Static dielectric constant: calculated and measured

NaBrO3 (P213): calculated: DFT-PBEsol 6.42; PBE0 5.88; DFT-HSE06 5.88; DFT (LDA) 6.51; DFT-PBE 6.41 | measured: 5.7 (298 K, unclamped, at 1 kHz); 5.96 (NaClO3 structure, single crystal, 298 K)
cubic ZnTe: calculated: DFT (LDA) 11.3; DFT-PBE 12.1; DFT-HSE06 10.1; DFT-PBEsol 11.5; PBE0 10 | measured: 10 (298 K, unclamped); 10.4 (zincblende)
BiB3O6 (C2): calculated: r2SCAN+rVV10 34.1 | measured: 13.8 (α, single crystal, 298 K, eps33 component, constant stress, impedance method); 12 (α, single crystal, 298 K, eps11 component, constant stress, impedance method)
15R-SiC: calculated: DFT-PBE 10.55; DFT-PBEsol 10.61; DFT-r2SCAN 9.938 | measured: 9.7 (15R, in the basal plane); 9.66 (15R, in the basal plane, 300 K); 10.09 (15R, along c, 300 K)
NdGaO3 (Pnma): calculated: r2SCANh 19.7; DFT-r2SCAN 20.2 | measured: 22 (at microwave frequency)
LiGeBO4 (I-4): calculated: DFT-r2SCAN 6.289; DFT-PBE 6.712; DFT-PBEsol 6.562; r2SCAN+rVV10 6.2 | measured: 6.28 (polycrystal, 97% dense, Hakki-Coleman microwave resonator)
orthorhombic SnSe (Pnma): calculated: DFT (LDA) 59.7; PBE0 25.6; DFT-PBEsol 57.3; DFT-r2SCAN 24.9; DFT-HSE06 27.4 | measured: 45 (orthorhombic, distorted NaCl)
spinel CdIn2S4: calculated: DFT-PBE 14.3; DFT-r2SCAN 12.6; PBE+D3 13.3; DFT-HSE06 12.5; PBE0 12.4 | measured: 17
α-CsCl (Pm-3m): calculated: DFT-r2SCAN 7.43; DFT-PBE 10.13; DFT-PBEsol 8.35; DFT (LDA) 7.293; DFT-HSE06 9.09 | measured: 7.2 (infrared reflectivity oscillator fit)
melilite-type Ba2CoGe2O7: calculated: r2SCAN+U and HSE06 8.84 | measured: 8 (along c, low-temperature THz transmission)
Ba3V2O8 (R-3m): calculated: r2SCANh 18.6; DFT-r2SCAN 19.4 | measured: 11 (ceramic, microwave frequency, sintered at 1600 C); 13 (ceramic, at microwave frequency)
BaHo2ZnO5 (Pnma): calculated: DFT-HSE06 19.7; DFT-r2SCAN 18.6; DFT-PBE 22.7; DFT-PBEsol 20.2; PBE0 19.4 | measured: 17.2 (ceramic, at 9.8 GHz)